First-principles data

## InCu4Y (F-43m, #216)
RPBE results
volume: 16.3 Å³/atom

## NbZr2HfN4 (R3m, #160), -1.5% uniaxial strain along [0001]
PBEsol results
volume: 11.3 Å³/atom

## CrWTaAsP2 (Cm, #8)
LDA results
volume: 14.2 Å³/atom

## PbRhPAs (P3m1)
PBEsol results
volume: 23.2 Å³/atom

## Ru3SiGe4 (P3m1, #156), -2.25% biaxial strain in the (0001) plane
PBEsol results
volume: 17.1 Å³/atom

## NiYC2 (Amm2, #38), -2% biaxial strain in the (001) plane
PET-OMAD-S (machine-learned potential) results
volume: 11.6 Å³/atom

## TiHfSrBaO6 (F-43m, #216)
PBEsol results
volume: 13.1 Å³/atom

## NbZr2Mo3N6 (P3m1)
MACE-MPA-0 (machine-learned potential) results
volume: 11.4 Å³/atom

## NaInO (P4/mmm, #123), +1.2% biaxial strain in the (001) plane
PBE+rVV10L results
volume: 17.5 Å³/atom

## γ-CuTi (P4/nmm, #129), at 8 GPa
PBE results
volume: 13.7 Å³/atom
measured: CuTi (P4/nmm) at ambient pressure: volume = 14.22 Å³/atom (diffraction)

## TaScO4 (P-4m2, #115), at 4 GPa
PBEsol results
volume: 10.2 Å³/atom

## ordered Ge0.5Sn0.5C (R3m, #160)
PBE results
volume: 14.8 Å³/atom

## ordered MoS0.5Se1.5 (P3m1, #156), +3.6% uniaxial strain along [0001]
PET-OMAD-S+D3(BJ) (machine-learned potential) results
volume: 18.6 Å³/atom

## GeSi2O6 (C222, #21), +3.6% biaxial strain in the (100) plane
PET-OMat-S+D3(BJ) (machine-learned potential) results
volume: 15.2 Å³/atom

## Mo2SeTe3 (P-3m1), P-3m1 order with 20% unlike pairs
rev-vdW-DF2 results
volume: 24.3 Å³/atom

## Pt7IrSi8 (Pm, #6), +1.5% biaxial strain in the (100) plane
MACE-MPA-0 (machine-learned potential) results
volume: 15.4 Å³/atom

## SnMn3Fe4O12 (C2/m, #12)
PBE+U results
volume: 10.7 Å³/atom

## SiO2 (Imma, #74)
MACE-MPA-0+D3(BJ) (machine-learned potential) results
volume: 18.7 Å³/atom
measured: SiO2 (P3221): volume = 12.56 Å³/atom (298 K, diffraction)

## ScBP2 (P-3m1, #164)
PBE+D3(BJ) results
volume: 13.8 Å³/atom

## MoNb2TiN4 (P3m1, #156), +0.5% biaxial strain in the (11-20) plane
PBEsol results
volume: 10.3 Å³/atom

## orthorhombic Ti2La2O7 (Cmc2_1, #36), +1% biaxial strain in the (001) plane
PBEsol results
volume: 12.6 Å³/atom
measured: unstrained Ti2La2O7 (P21): volume = 12.65 Å³/atom (diffraction)

## Sr3Co2O5Br2 (I4/mmm)
LDA results
volume: 15.2 Å³/atom

## ordered Zr0.5Ti0.5O2 (I4_1/amd, #141), +1% biaxial strain in the (100) plane
MACE-MPA-0+D3(BJ) (machine-learned potential) results
volume: 12.7 Å³/atom

## AlIn6As4Sb3 (R3m, #160), +1% biaxial strain in the (0001) plane
PBE results
volume: 32.1 Å³/atom

## CdHf2 (I4/mmm, #139)
MACE-MPA-0 (machine-learned potential) results
volume: 22.1 Å³/atom

## spinel Cr2ZnS4 (Fd-3m, #227), spins ferromagnetic
PBE results
volume: 18.0 Å³/atom
measured: Cr2ZnS4 (Fd-3m): volume = 17.72 Å³/atom (diffraction)

## ordered SnS1.5Se0.5 (Pmc2_1, #26), -2% uniaxial strain along [010]
PBE+D3(BJ) results
volume: 23.2 Å³/atom

## 27R-SiC, +1% uniaxial strain along [1-100]
MACE-MPA-0 (machine-learned potential) results
volume: 10.6 Å³/atom
measured: unstrained SiC (27-layer polytype, R3m): volume = 10.34 Å³/atom (diffraction)

## Li2AgHF2 (P-3m1)
SevenNet-l3i5 (machine-learned potential) results
volume: 10.7 Å³/atom

## Ge3Si3N8 (P-6), -1% uniaxial strain along [0001]
PET-OMat-S (machine-learned potential) results
volume: 11.5 Å³/atom

## ordered ZrSe0.5Te1.5 (P3m1, #156)
r2SCAN+rVV10 results
volume: 29.8 Å³/atom

## Sn2Si3CGe4 (Imm2, #44)
PBEsol results
volume: 21.2 Å³/atom